Compound  Space group  System  Functional  Remark  Result  expt.
YHfP2  -  (11-20) thin film, about 8 Å thick (on the ordered crystal's own axes)  rev-vdW-DF2+U+SOC  -  calculated energy band gap 0.00 eV  -
hexagonal HfMoN2  P-6m2  neutral Mo on the N site (MoN) (next to 2 Hf and 3 Mo), 32-atom cell  PBEsol  -  DOS within ~0.4 eV of E_F 0.466 states/eV per atom  -
rhombohedral KNbO3  -  Cd at the Nb position (CdNb), 1 in 7  PBEsol  doubtful: the cell isn't fully relaxed  calculated largest gap near E_F 2.591 eV; calculated HOMO-LUMO gap 0.000 eV  -
monoclinic Sr2WO5  C2  -  r2SCAN  -  average bond length from Sr to its 5 closest atoms 2.490 Å  -
Ca2MnBiO6  C2/m  -  r2SCAN  -  cell parameter a 9.550 Å; lattice parameter b 5.594 Å; cell parameter along the c axis 5.629 Å; volumetric mass density 5.869 g/cm3; average nearest-neighbor distance 2.032 Å; cell angle beta (conventional cell) 124.1 deg  -
SC16 GaAs  Pa-3  Te substituting for Ga, 1 in 32  r2SCAN  -  cell parameter a 6.994 Å; mean dopant-site bond length (CN = 4) 2.740 Å; volume change per atom 1.382 %  -
hexagonal CoPdNi2  P-6m2  (11-20) facet, 3.8 Å film  EAM (force field)  -  γ_surf 1.93 J m-2  -
ZrSeTe  -  As at the Se position (AsSe) in a sheet, 1 in 12  r2SCAN  doubtful  work function Φ 5.44 eV  -
cubic V3P  Pm-3n  Se at the P position (Se_P), 1 in 8  PBEsol  -  substitution energy E_sub 1.38 eV  -
orthorhombic La4GaSn3  Pmm2  Si at the Ga position (SiGa), 1 in 4  LDA  -  DOS within ~0.4 eV of E_F 0.800 states/eV per atom  -
orthorhombic In5Sb2PS3  Pmm2  -  HSE06  -  strong-absorption onset (α = 10 μm⁻¹) 2.499 eV; reflectance R at λ = 589 nm 25.54 %; 589 nm refractive index 3.021; imaginary part of the refractive index at 589 nm 0.246; 193 nm refractive index 1.723; imaginary part of the refractive index at 193 nm 2.045  -
beta-PbO2  P42/mnm  -  PET-OMat-S (machine-learned potential)  -  cell volume per atom 14.8 Å^3/atom  volume 13.87 Å³/atom (diffraction)
Cs3ReO4  I-42m  (100) surface, 6.7 Å film  r2SCAN  -  ionization potential (IP) 2.73 eV  -
monoclinic B6P5As  Cm  Se at the P position (SeP) (site 2 of 5), 1 in 10  AM05  doubtful: it includes the strain energy of another functional's geometry  substitution energy E_sub 2.23 eV  -
tetragonal Mn8In  I4/mmm  -  PBEsol  -  cell volume per atom 11.4 Å^3/atom  -
PbS2  Pnnm  (100) surface, 10.8 Å film  HSE06  -  calculated energy band gap 1.21 eV  -
tetragonal BaMg2AgIn  I4mm  neutral O interstitial defect (O_i), 45-atom cell  r2SCAN  -  DOS within ~0.4 eV of E_F 0.629 states/eV per atom  -
orthorhombic PtAu3  Pmm2  Co at the Pt position (CoPt), 1 in 8  PBEsol  -  DOS within ~0.4 eV of E_F 0.523 states/eV per atom; spin polarization around the Fermi energy -22.55 %; total magnetization of the cell 2.111 μB; maximum local spin moment 1.955 μB  -
laurionite-type BaHOI  -  Cs at the Ba position (CsBa), 6.25% Cs  r2SCAN  -  cell parameter a 8.021 Å; lattice parameter b 4.536 Å; cell parameter along the c axis 11.32 Å; mean dopant-site bond length (CN = 3) 3.003 Å; volume change per atom 1.206 %  -
CoAu2CuSn4  P3m1  neutral Sn vacancy (next to 3 Au and 3 Cu), 32-atom cell  HSE12s  -  DOS within ~0.4 eV of E_F 0.398 states/eV per atom  -
MgYPt2  -  (110) thin film, about 7 Å thick, with Al for the outermost Mg  HSE03+SOC  -  calculated energy band gap 0.00 eV  -
YPd6Bi  P4/mmm  -  r2SCAN  -  cell parameter a 5.776 Å; cell parameter along the c axis 4.132 Å; volumetric mass density 11.28 g/cm3; average nearest-neighbor distance 2.874 Å; average bond length from Bi to its 12 closest atoms 2.909 Å  -
monoclinic Mg2Cd2Se3Te  C2  Cu at the Cd position (CuCd), 12.5% Cu  HSE06  -  calculated largest gap near E_F 1.356 eV; calculated HOMO-LUMO gap 0.801 eV; total magnetization of the cell 1 μB; maximum local spin moment 0.390 μB  -
tetragonal Ca4ZnO5  I4  (100) facet, 11.0 Å film  HSE06  -  calculated direct gap E_g,dir 3.808 eV  -
BaMg5Au2  Immm  (100) surface, 10.8 Å film  PBEsol  -  work function Φ 3.32 eV  -
tetragonal K2NaLiTe2  P-4m2  neutral Li on the Na site (LiNa), 48-atom cell  r2SCAN  -  average outward displacement of the defect's nearest neighbors -0.135 Å; largest host-atom relaxation distance 0.137 Å  -
tetragonal RhPt4Al5  P4/m  -  r2SCAN  -  cell volume per atom 14.2 Å^3/atom  -
orthorhombic YAgSe2  P212121  (001) facet, 20.4 Å film  HSE06  -  ionization potential (IP) 6.38 eV  -
ZrS2Br2  -  sheet  HSE06  -  cell parameter a 6.831 Å; lattice parameter b 12.09 Å; out-of-plane distance between the outermost atoms 3.947 Å  -
orthorhombic Cd3SnS2Se2  Pmm2  -  HSE06  -  calculated energy band gap 0.00 eV  -
monoclinic FeIr4Rh3  C2/m  (010) facet, 4.0 Å film  optB88-vdW  -  DOS within ~0.2 eV of E_F 1.350 states/eV per atom; spin polarization around the Fermi energy 1.37 %; maximum local spin moment 2.955 μB  -
cubic Mg2NbIr  F-43m  (110) facet, 4.5 Å film  PBEsol  -  work function Φ 3.76 eV  -